Relaxed structures from a DFT study of interstitial B in BeO (P63mc)

They can include metastable forms and reference structures, such as a clean host or a free molecule. Learned potentials proposed many of the starting structures, and made any amorphous part.

A periodic cell (BBe52O52, charge +1), relaxed in r2SCAN with forces of up to 0.14 eV/Å left:
105
Lattice="6.7271 6.991 0 -2.6908 9.3213 0 4.0363 2.3303 8.741" pbc="T T T"
B 6.702 6.991 1.2
O 1.337 3.869 1.659
O 4.058 3.912 1.66
O -0.013 6.225 1.655
O 2.706 6.221 1.657
O 1.312 8.547 1.66
O 4.025 8.544 1.658
O 5.391 10.844 1.656
O 0.004 10.884 1.657
O 2.692 10.874 1.655
O 4.045 13.197 1.658
O 5.494 6.284 1.828
O 6.719 8.408 1.804
O -1.47 8.615 1.783
Be 2.706 3.129 2.182
Be 1.346 5.442 2.179
Be 4.007 5.432 2.21
Be 0.022 7.743 2.207
Be 2.668 7.771 2.19
Be 1.359 10.101 2.186
Be 4.027 10.105 2.192
Be 6.727 10.129 2.209
Be 2.69 12.415 2.186
Be 5.393 12.401 2.188
Be 5.237 7.849 2.397
Be -1.215 10.178 2.372
Be 4.037 14.602 2.381
O 2.695 3.115 3.826
O 1.346 5.446 3.82
O 4.043 5.45 3.838
O -0.016 7.765 3.832
O 2.692 7.767 3.834
O 1.345 10.095 3.829
O 4.038 10.089 3.837
O 6.721 10.086 3.836
O 2.702 12.43 3.83
O 5.388 12.413 3.831
O 8.091 7.781 3.929
O 4.041 14.739 3.936
O 5.356 7.784 3.955
Be 1.334 3.897 4.349
Be 4.044 3.892 4.353
Be 2.687 6.215 4.381
Be 5.369 6.208 4.444
Be 1.343 8.528 4.356
Be 4 8.562 4.441
Be 6.727 8.561 4.444
Be 0.029 10.894 4.397
Be 2.697 10.871 4.351
Be 5.376 10.867 4.386
Be 4.057 13.174 4.405
Be 6.727 13.197 4.377
Be 5.398 15.532 4.438
O 4.043 3.892 5.981
O 2.697 6.203 6.026
O 1.348 8.503 5.977
O 9.43 8.553 6.007
O 2.697 10.873 5.981
O 5.37 10.872 6.03
O 8.034 10.895 5.97
O 4.073 13.215 6.008
O 6.727 13.204 6.018
O 5.382 6.212 6.068
O 4.023 8.55 6.065
O 6.731 8.551 6.067
O 5.395 15.548 6.06
Be 2.655 3.142 6.447
Be 1.357 10.052 6.455
Be 2.725 12.445 6.462
Be 8.068 12.43 6.55
Be 4.036 5.425 6.574
Be 2.687 7.749 6.569
Be 5.378 7.772 6.595
Be 8.091 7.783 6.584
Be 4.024 10.106 6.575
Be 6.715 10.11 6.569
Be 5.393 12.425 6.563
Be 6.735 14.749 6.563
Be 4.051 14.763 6.579
O 9.307 10.17 8.038
O 8.085 16.962 8.049
O 2.791 12.486 8.059
O 4.043 5.375 8.232
O 6.754 5.464 8.225
O 2.702 7.728 8.218
O 5.384 7.767 8.236
O 8.131 7.81 8.239
O 3.983 10.122 8.233
O 6.691 10.109 8.218
O 5.393 12.432 8.213
O 8.061 12.435 8.205
O 6.731 14.745 8.213
Be 9.579 8.642 8.536
Be 4.029 3.715 8.552
Be 2.549 10.953 8.564
Be 5.378 6.196 8.739
Be 4.023 8.554 8.736
Be 6.747 8.553 8.739
Be 5.342 10.882 8.738
Be 8.035 10.89 8.707
Be 4.065 13.229 8.709
Be 6.728 13.204 8.738
Be 9.43 13.164 8.735
Be 8.083 15.496 8.71
Be 5.413 15.57 8.738

A periodic cell (BBe52O52, atomic moments summing to 0.9 μB), relaxed in r2SCAN with forces of up to 0.14 eV/Å left:
105
Lattice="6.7271 6.991 0 -2.6908 9.3213 0 4.0363 2.3303 8.741" pbc="T T T"
Be 1.339 3.882 0.002
Be -0.008 6.206 0.007
Be -1.359 8.545 0.029
Be 1.329 8.532 0.005
Be 0.001 10.853 0.014
Be 2.705 10.861 0.016
Be 5.397 10.858 0.025
Be 1.333 13.178 0.013
Be 4.035 13.197 0.016
O 6.187 8.289 1.166
O 5.313 6.118 1.648
O 4.031 3.847 1.664
O 1.408 3.991 1.652
O 0.003 6.21 1.664
O 2.694 6.228 1.654
O -1.318 8.514 1.687
O 1.323 8.529 1.664
O 3.913 8.535 1.652
O 0.14 10.848 1.661
O 2.74 10.873 1.662
O 5.399 10.916 1.686
O 4.034 13.212 1.665
B 7.086 8.734 1.955
Be 2.687 3.08 2.203
Be 4.002 5.378 2.189
Be 1.375 5.493 2.193
Be 5.146 7.633 2.15
Be 0.005 7.733 2.205
Be 2.639 7.763 2.199
Be 1.435 10.081 2.194
Be 4.065 10.089 2.194
Be 2.697 12.421 2.193
Be 5.363 12.459 2.202
Be 4.026 14.764 2.195
Be -1.046 9.974 2.366
Be 6.79 10.412 2.365
O 4.036 5.43 3.845
O 1.36 5.455 3.846
O 5.397 7.771 3.782
O 1.386 10.08 3.846
O 4.058 10.097 3.849
O 2.697 12.42 3.847
O 4.041 14.758 3.848
O 2.69 3.091 3.86
O 0.015 7.747 3.861
O 2.699 7.763 3.852
O 5.378 12.446 3.858
O 8.168 7.691 3.973
O 6.722 10.2 3.969
Be 6.776 8.56 4.35
Be 1.365 3.917 4.41
Be 4.043 3.876 4.37
Be 2.699 6.219 4.383
Be 5.396 6.213 4.366
Be 1.358 8.532 4.395
Be 4.048 8.55 4.374
Be 0.05 10.85 4.411
Be 2.711 10.863 4.38
Be 5.361 10.906 4.432
Be 4.033 13.21 4.382
Be 6.736 13.199 4.396
Be 5.399 15.486 4.437
O 4.035 3.872 6.022
O 2.692 6.214 6.025
O 5.389 6.215 6.011
O 1.349 8.531 6.042
O 4.041 8.54 6.022
O 6.729 8.54 6.019
O 2.691 10.859 6.026
O 8.061 10.893 6.015
O 4.035 13.198 6.029
O 6.731 13.194 6.043
O 6.744 17.828 6.018
O 5.356 10.881 6.058
O 5.38 15.492 6.066
Be 2.642 3.066 6.471
Be 4.04 5.451 6.531
Be 2.705 12.407 6.541
Be 8.068 7.742 6.551
Be 2.696 7.76 6.57
Be 5.386 7.767 6.553
Be 1.351 10.083 6.574
Be 4.028 10.09 6.579
Be 6.714 10.097 6.551
Be 5.381 12.425 6.581
Be 8.079 12.425 6.573
Be 4.028 14.742 6.578
Be 6.733 14.741 6.586
O 9.284 10.005 8.028
O 4.032 5.43 8.168
O 6.71 5.413 8.227
O 8.04 7.726 8.202
O 2.689 7.756 8.22
O 5.369 7.762 8.199
O 4.017 10.088 8.223
O 6.689 10.081 8.199
O 2.68 12.411 8.185
O 5.387 12.418 8.22
O 8.085 12.413 8.221
O 6.73 14.742 8.229
O 8.065 17.081 8.223
Be 3.917 3.812 8.43
Be 6.713 8.532 8.736
Be 9.378 8.507 8.711
Be 8.035 10.847 8.712

A periodic cell (BBe52O52, charge +2, atomic moments summing to 0.7 μB), relaxed in r2SCAN with forces of up to 0.20 eV/Å left:
105
Lattice="6.7271 6.991 0 -2.6908 9.3213 0 4.0363 2.3303 8.741" pbc="T T T"
Be -0.007 6.201 0.037
Be 2.685 6.218 0.026
Be 5.355 6.179 0.008
Be 1.314 8.543 0.038
Be 3.977 8.534 0.009
Be 2.69 10.871 0.029
Be 1.395 13.22 0.029
Be 4.038 13.185 0.026
Be 1.485 3.923 0.095
Be -1.385 8.485 0.064
Be 5.313 10.869 0.063
Be 0.096 10.972 0.096
B 0.714 1.967 0.457
O 4.057 8.545 1.649
O 1.37 3.929 1.724
O 4.049 3.886 1.688
O 0.002 6.22 1.677
O 2.704 6.223 1.676
O 5.393 6.228 1.652
O 1.354 8.542 1.68
O -1.338 8.554 1.681
O 6.809 8.594 1.672
O 0.055 10.871 1.727
O 2.711 10.873 1.678
O 5.397 10.876 1.68
O 4.042 13.209 1.675
Be 4.042 5.446 2.201
Be 1.355 5.485 2.227
Be 0.017 7.76 2.219
Be 2.701 7.771 2.205
Be 5.361 7.756 2.183
Be 1.394 10.077 2.229
Be 4.045 10.093 2.213
Be 2.706 12.425 2.208
Be 5.385 12.445 2.216
Be 4.037 14.758 2.209
Be 2.716 3.12 2.252
Be -1.258 10.05 2.285
Be 6.731 10.197 2.288
O 5.397 7.772 3.828
O 2.689 3.106 3.895
O 4.038 5.43 3.875
O 1.344 5.454 3.865
O 0.004 7.767 3.861
O 2.703 7.765 3.855
O 8.073 7.756 3.868
O 1.36 10.084 3.866
O 4.039 10.091 3.858
O 6.714 10.104 3.873
O 2.683 12.426 3.884
O 5.38 12.429 3.861
O 4.038 14.758 3.853
Be 4.028 3.878 4.333
Be 1.317 3.908 4.374
Be 2.68 6.227 4.376
Be 5.4 6.224 4.362
Be 1.354 8.53 4.396
Be 4.042 8.541 4.389
Be 6.725 8.543 4.399
Be 0.009 10.839 4.371
Be 2.695 10.85 4.377
Be 5.361 10.883 4.407
Be 4.049 13.212 4.368
Be 6.721 13.212 4.399
Be 5.39 15.518 4.399
O 5.389 6.213 6.037
O 1.35 8.529 6.049
O 4.035 8.538 6.049
O 6.716 8.537 6.047
O 9.389 8.48 6.003
O 2.676 10.868 6.049
O 7.998 10.878 6.006
O 4.029 13.209 6.042
O 5.379 15.517 6.036
O 3.999 3.862 6.124
O 2.688 6.205 6.05
O 5.344 10.879 6.053
O 6.714 13.202 6.051
Be 4.044 5.519 6.419
Be 9.16 9.949 6.437
Be 2.762 12.386 6.415
Be 8.042 7.72 6.577
Be 2.688 7.77 6.583
Be 5.376 7.775 6.584
Be 1.33 10.065 6.573
Be 4.024 10.083 6.589
Be 6.659 10.093 6.579
Be 5.381 12.426 6.587
Be 8.041 12.428 6.569
Be 6.729 14.749 6.58
Be 4.06 14.764 6.569
Be 3.794 3.743 7.69
O 9.272 10.018 8.089
O 6.791 5.47 8.213
O 2.7 7.728 8.236
O 5.371 7.742 8.238
O 8.059 7.752 8.228
O 3.995 10.107 8.24
O 6.676 10.094 8.225
O 5.351 12.436 8.243
O 8.062 12.409 8.22
O 6.742 14.748 8.235
O 8.06 17.079 8.226
O 4.006 5.263 8.266
O 2.521 12.487 8.268
